DFT results

Compound  Symmetry  Method  Atomic volume [Å³ per atom]  experiment
Sb2Te3  No. 43  GGA-PBEsol  32.0  Sb2Te3 (R-3m): volume 31.24 Å³/atom (diffraction)